Calculated properties

At the PET-OMAD-S (machine-learned potential) level, AsBrSn2 in Pmn21 (remark: doubtful: it includes the strain energy of another functional's geometry) shows an E_form of -0.34 eV/atom.
According to DFT-PBE, Br4KSc in Cmmm has an E_form of -1.80 eV/atom.
According to DFT (LDA), ordered HfTe1.5S1.5 in Pm (remark: doubtful: it includes the strain energy of another functional's geometry) has an E_form of -0.94 eV/atom.
According to PBEsol+D3, an atomically thin sheet of GaIn5Se3Te3 in Cm (1L) (remark: doubtful: it includes the strain energy of another functional's geometry) has an E_form of -0.31 eV/atom.
At the DFT (LDA) level, PdNi in P-3m1 (remark: doubtful: it includes the strain energy of another functional's geometry) shows an E_form of 0.11 eV/atom.
At the MACE-MPA-0+D3(BJ) (machine-learned potential) level, an atomically thin sheet of ordered HfSe0.25S1.75 shows an E_form of -1.57 eV/atom.
According to DFT (r2SCAN), SnGe3Si8 in C2 has an E_form of 0.06 eV/atom.
At the SevenNet-0 (machine-learned potential) level, ordered Hf0.5Zr0.5Al3 in Cmcm shows an E_form of -0.45 eV/atom.
At the PBE+rVV10L level, ordered HfSe1.5S0.5 in Cm (remark: doubtful: it includes the strain energy of another functional's geometry) shows an E_form of -1.40 eV/atom.
At the DFT (r2SCAN) level, Al6S7 in P21/m (remark: doubtful: it includes the strain energy of another functional's geometry) shows an E_form of -0.95 eV/atom.
At the revPBE level, HfLi2O6W in R3 (remark: doubtful: it includes the strain energy of another functional's geometry) shows an E_form of -2.42 eV/atom.
According to PBE+D4, dipotassium triselenide in Cmc21 (remark: doubtful: it includes the strain energy of another functional's geometry) has an E_form of -0.74 eV/atom.
At the PET-OMAD-S (machine-learned potential) level, Ba6BiN2Sb in P-6m2 shows an E_form of -0.86 eV/atom.
At the MACE-MPA-0+D3(BJ) (machine-learned potential) level, Br2N2NbSc in Pmm2 shows an E_form of -1.46 eV/atom.
In the lab, AgTi (P4/nmm) shows a formation enthalpy of -3.199 kJ/mol (powder, direct synthesis calorimetry). At the DFT-PBE level, B11 AgTi in P4/nmm (remark: doubtful: it includes the strain energy of another functional's geometry) shows an E_form of -0.05 eV/atom.
At the DFT (LDA) level, an atomically thin sheet of GaIn2Se3 (remark: doubtful: it includes the strain energy of another functional's geometry) shows an E_form of -0.43 eV/atom.